Calculated properties

NiCo5 (P2/m), on the lattice of NiCu5
functional: DFT (PBEsol)
D(E) averaged from about 0.2 eV below to about 0.2 eV above E_F: 1.173 states/eV per atom
spin polarization around the Fermi energy: -73.80 %
maximum local spin moment: 1.747 μB

Pb₃Zn₂SeSTe₃ (Cm, No. 8)
functional: MACE-MPA-0 (machine-learned potential)
transverse wave speed c_T in a polycrystalline solid: 1.079 km s⁻¹
elastic Debye temperature θ_D: 111.8 K

Mg₅Cu₃ (Cmmm, No. 65)
functional: PET-OMat-S (machine-learned potential)
Hill-averaged shear modulus G_H: 30.39 GPa
E_VRH: 77.21 GPa
Poisson's ratio from the Hill-averaged bulk and shear moduli: 0.270
longitudinal sound velocity v_l (polycrystalline): 5.029 km s⁻¹
transverse wave speed c_T in a polycrystalline solid: 2.822 km s⁻¹
elastic Debye temperature θ_D: 363.8 K

ordered HfSnSe₀.₅S₀.₅ (P4mm, No. 99)
functional: PET-OMAD-S (machine-learned potential)
mean atomic volume: 20.4 Å³ per atom

ordered SnSi₁.₅Ge₀.₅C₂ (P3m1, No. 156)
functional: PET-MAD-S 1.6 (machine-learned potential)
elastic stiffness constant C44: 86.30 GPa
Poisson's ratio from the Hill-averaged bulk and shear moduli: 0.233
Vickers hardness (empirical model): 13.89 GPa
longitudinal sound velocity v_l (polycrystalline): 7.218 km s⁻¹
transverse wave speed c_T in a polycrystalline solid: 4.259 km s⁻¹
elastic Debye temperature θ_D: 576.4 K

FeNi₃ (I4/mmm, No. 139)
functional: HSE06 hybrid DFT
net spin moment: 1.41 μ_B/atom
experimental value: Fe0.25Ni0.75 (Pm-3m): saturation moment per atom 1.22 μB (single crystal, 300 K, atomically ordered, volume magnetization)

CaMn3O6 (R3)
functional: DFT (PBEsol)
computed energy gap: 0.35 eV

MoWTi2Si4 (Pmm2)
functional: r2SCAN meta-GGA
ρ: 6.841 g cm⁻³
average distance from each atom to its closest neighbor: 2.571 Å
a: 2.949 Å
lattice constant b: 7.815 Å
cell parameter along the c axis: 5.138 Å
Mo-site bond length averaged over the 12 nearest neighbours: 2.753 Å

Zr₃S₃Se₂Te (Cm, No. 8)
functional: r²SCAN+D3(BJ)-ATM
E_f: -1.63 eV per atom

NaAgPbSnCl₆ (R3, No. 146)
functional: r2SCAN meta-GGA
harmonic average of the effective mass of holes over crystal directions: 2.594 m₀
highest Gamma-point phonon wavenumber of the calculated cell: 228.4 cm⁻¹
formation energy referenced to the R3 phases of Na₂PbSnCl₆ and Ag₂PbSnCl₆: 3.412 meV/atom

CoPt₈ (I4/mmm, No. 139), +1.5% biaxial strain in (001), no Poisson relaxation
functional: r2SCAN meta-GGA
net spin moment: 0.47 μ_B/atom

Cu3Au-type Pd₃Sn
functional: TM
mean atomic volume: 15.8 Å³ per atom
experimental value: volume 15.71 Å³/atom (diffraction)